[vdW-DF2] EuCuGe3 [I4mm, #107]: cell volume per atom = 22 Å3/atom
[PET-OMat-S (machine-learned potential)] WAs2 [C2/m, #12], +3% uniaxial strain along [010]: cell volume per atom = 18 Å3/atom
[PET-OMAD-S (machine-learned potential)] LaMo5 [P4/mmm, #123]: cell volume per atom = 18 Å3/atom
[MACE-MPA-0 (machine-learned potential)] TiNb2GaC3 [R3m]: cell volume per atom = 12 Å3/atom
[GGA-PBEsol] BeZn5S4Se2 [P3m1]: cell volume per atom = 19 Å3/atom
[GGA-PBEsol] B2 CoAl: cell volume per atom = 11 Å3/atom
[GGA-PBEsol] Y3GaSe2 [Immm, #71], -1% biaxial strain in the (001) plane: cell volume per atom = 23 Å3/atom
[DFT-LDA] ordered In0.5Ga0.25Al0.25Te [C2, #5]: cell volume per atom = 31 Å3/atom
[HISS] In4Ga2As3Sb3 [P3m1, #156], +1% uniaxial strain along [1-100]: cell volume per atom = 29 Å3/atom
[r²SCAN] zincite (ZnO), -1.2% biaxial strain in the (10-10) plane: cell volume per atom = 12 Å3/atom [experiment: unstrained ZnO (P63mc): volume = 11.90 Å³/atom (298 K, diffraction)]
[GGA-PBEsol] ordered CdS0.5Se0.5 [P63mc, #186]: cell volume per atom = 26 Å3/atom
[HSE06+D3(BJ)] TlSbS3 [Cmc21, #36]: cell volume per atom = 23 Å3/atom
[vdW-DF] Ag2HgGeTe2S2 [C2, #5]: cell volume per atom = 29 Å3/atom
[MACE-MPA-0 (machine-learned potential)] AlBiS2 [C2/c, #15]: cell volume per atom = 22 Å3/atom
[PET-MAD-S 1.6+D3(BJ) (machine-learned potential)] GaAlAsSb [Pmc21], +1% biaxial strain in the (100) plane: cell volume per atom = 26 Å3/atom
[GGA-PBEsol] half-Heusler TiIrAs: cell volume per atom = 17 Å3/atom
[GGA-PBEsol] Li2CuGaF6 [C2/m, #12]: cell volume per atom = 12 Å3/atom
[GGA-PBEsol] Hf2SnSb3 [P-4m2, #115]: cell volume per atom = 23 Å3/atom
[BEEF-vdW] Al3N2As [P3m1, #156]: cell volume per atom = 14 Å3/atom
[SevenNet-0 (machine-learned potential)] CaAgSi3 [I4mm] (remark: doubtful: it relaxed to a cell whose proportions differ from the given one's by over 8%): cell volume per atom = 19 Å3/atom
[r²SCAN] Sr2AlTaO6 [C2/m, #12]: cell volume per atom = 12 Å3/atom
[DFT-LDA] CdSc2O4 [Fd-3m, #227]: cell volume per atom = 13 Å3/atom
[GGA-PBEsol] Co2RuSi2 [I4/mmm, #139], +2% biaxial strain in the (001) plane: cell volume per atom = 12 Å3/atom
[PET-MAD-S 1.6 (machine-learned potential)] NaSrScF6 [P312]: cell volume per atom = 15 Å3/atom
[GGA-PBEsol] Sr2LaFeRu2O9 [P-3m1, #164]: cell volume per atom = 12 Å3/atom
[HSE] SrPdSn3 [I4mm, #107]: cell volume per atom = 26 Å3/atom [experiment: volume = 25.77 Å³/atom (diffraction)]
[SevenNet-l3i5 (machine-learned potential)] SrAg5Cd [I-4m2, #119]: cell volume per atom = 22 Å3/atom
[SCAN+rVV10] PbCl4 [I-42m]: cell volume per atom = 29 Å3/atom [experiment: PbCl4 (C2/c): volume = 30.40 Å³/atom (150 K, diffraction)]
[r²SCAN+SOC] Zn2ScPd3 [P4/mmm, #123]: cell volume per atom = 15 Å3/atom
[r²SCAN] MgYNi2P2 [P-3m1, #164]: cell volume per atom = 16 Å3/atom
[PET-MAD-S 1.6 (machine-learned potential)] ordered K2NaP0.5As0.5 [P-6m2, #187]: cell volume per atom = 31 Å3/atom
[GAM] Co4Pt [Immm, #71]: cell volume per atom = 12 Å3/atom